compound; space group; system; theory; remark; result; experiment
Mg₃Al₂Si₃N₈; Pm, no. 6; -; DFT (PBEsol); doubtful; reciprocal of the direction-averaged inverse hole effective mass 1.376 m_0; -
Ge-I; -; Si on a lattice site, 1 in 32; DFT (PBEsol); -; energy of substitution 0.07 eV; -
Cd₃SeTe₂; P3m1, no. 156; neutral Te vacancy (site 2 of 4), 36-atom cell; DFT (PBEsol); -; "mean outward relaxation of the nearest neighbours around the defect -0.612 angstrom; displacement d_max of the most displaced host atom 1.053 angstrom"; -
Si₅GeC₆; P31m, no. 157; -; PET-OMat-S (machine-learned potential); -; formation energy referenced to the P63mc phases of SiC and GeC 1.949 meV atom⁻¹; -
Na₄MgCdCl₈; P2/m, no. 10; -; DFT-LDA; doubtful: it includes the strain energy of another functional's geometry; formation energy referenced to the Pbam phases of Na₂CdCl₄ and Na₂MgCl₄ 1.195 meV atom⁻¹; -
tetragonal WSi₂(0 0 1) surface; I4/mmm, no. 139; 3.9 Å film; DFT (PBEsol); -; specific surface energy 2.69 J/m^2; -
CdIn₂S₄; Ama2, no. 40; -; DFT (PBEsol); -; formation energy per atom -0.59 eV atom⁻¹; -
NiFe; Pmmn; (100) surface, 6.3 Å film; DFT (PBEsol); -; "electronic DOS in a window of about ±0.2 eV centered on the Fermi energy 1.102 states/eV per atom; degree of spin polarisation around EF -69.62 %; maximum spin magnetic moment on a single atom 2.929 Bohr magnetons"; -
CrTaO₄; I4₁md, no. 109; -; DFT (PBE); -; calculated VBM–CBM gap 1.23 eV; CrTaO4 (alloy, P42/mnm): band gap 2.82 eV (UV-vis diffuse reflectance)
ordered In₀.₇₅Al₀.₂₅Se; I4̄2m, no. 121; -; PW91; -; V/N 28.3 Å³ per atom; -
LaPtGe; I41md; (110) surface, 7.6 Å film; WC; -; electronic DOS in a window of about ±0.2 eV centered on the Fermi energy 0.749 states/eV per atom; -
RuCuAl; Fmmm, no. 69; neutral Cu vacancy, 24-atom cell, from the pure elements; PET-MAD-S 1.6 (machine-learned potential); -; E_f 0.65 eV; -
Zn₃InAlO₆; R3m, no. 160; neutral O vacancy (site 3 of 6), 33-atom cell; DFT (PBEsol); -; "calculated widest band gap in the vicinity of the Fermi level 0.646 eV; calculated energy separation between the highest filled and lowest empty states 0.646 eV"; -
hcp Cd; P63/mmc; (0001) surface, 13.2 Å film; PET-OMat-S (machine-learned potential); -; specific surface energy 0.27 J/m^2; Cd (phase not stated): mean surface energy 0.67 J/m² (573 K)
ScAg₂(0 0 1) surface; I4/mmm, no. 139; 9.0 Å film; optB88-vdW; -; specific surface energy 1.55 J/m^2; -
TiS₂; P3̄m1, no. 164; -; MACE-MPA-0 (machine-learned potential); doubtful: it includes the strain energy of another functional's geometry; formation energy per atom -1.24 eV atom⁻¹; formation enthalpy -407.1 kJ/mol (hexagonal, 298 K)
PtPdSi₂; Pmc2₁, no. 26; -; SevenNet-0 (machine-learned potential); -; V/N 15.3 Å³ per atom; -
half-Heusler NiMnSb; F-43m; (110) surface, 6.3 Å film; DFT (PBEsol); -; magnetization M 1.34 μB per atom; -
Zn₄TeSe₂S; P4̄2m, no. 111; -; PBEsol+D3(BJ); -; reciprocal of the direction-averaged inverse hole effective mass 0.228 m_0; -
O3-KCrS₂(112̄0) surface; -; 5.4 Å film; DFT (PBE); -; ionization potential 2.92 eV; -
W₂MoN₃; P6̄m2, no. 187; Sb atom occupying a W lattice site, 1 in 8; DFT (PBEsol); -; energy of substitution 0.79 eV; -
t-ZrO₂; -; neutral O vacancy, 24-atom cell; rSCAN; -; "calculated widest band gap in the vicinity of the Fermi level 2.989 eV; calculated energy separation between the highest filled and lowest empty states 1.312 eV"; undoped ZrO2 (tetragonal, P42/nmc): band gap 5.8 eV
AuIn2; Fm-3m; -; DFT (PBEsol); -; formation energy per atom -0.25 eV atom⁻¹; formation enthalpy -18 kcal/mol (298.15 K)
SrSnO₃; Imma, no. 74; -; DFT (PBEsol); -; V/N 13.2 Å³ per atom; SrSnO3 (Pnma): volume 13.07 Å³/atom (diffraction)
TaNbWS₆; Cm, no. 8; isolated sheet, 2 layers; r2SCAN+rVV10; doubtful; ionization potential 5.99 eV; -
Zr₃Ta₂C₅(1 0 0) surface; R3̄m, no. 166; 5.6 Å film; DFT (PBE); -; electronic DOS in a window of about ±0.2 eV centered on the Fermi energy 0.864 states/eV per atom; -
hexagonal NiTe(112̄0) surface; -; 7.9 Å film; DFT-LDA; -; electron work function 4.72 eV; -
Al₃InAsSb₃; R3m, no. 160; -; PET-OMat-S (machine-learned potential); -; "longitudinal sound velocity vl (polycrystalline) 4.380 km s⁻¹; isotropic aggregate VS 2.463 km s⁻¹; Debye temperature from elastic constants 262.9 K"; -
TaCu(101̄0) surface; R3̄m, no. 166; 6.5 Å film; DFT (PBE); -; "mean NN distance 2.608 angstrom; vertical distance between the film's topmost and bottommost nuclei 4.664 angstrom; min. internuclear distance 2.475 angstrom"; -
CuSe2; Pnnm; (100) surface, 9.9 Å film; optB88-vdW; -; calculated VBM–CBM gap 0.00 eV; bulk CuSe2 (Pa-3): band gap 0 eV (a metal, no gap)
NaLiSc₄Au₂O₈; P1̄, no. 2; -; DFT (PBE); -; calculated VBM–CBM gap 2.58 eV; -
ZrVSe4; Pc; (010) surface, 6.3 Å film; r2SCAN meta-GGA; -; electron affinity (EA) 5.54 eV; -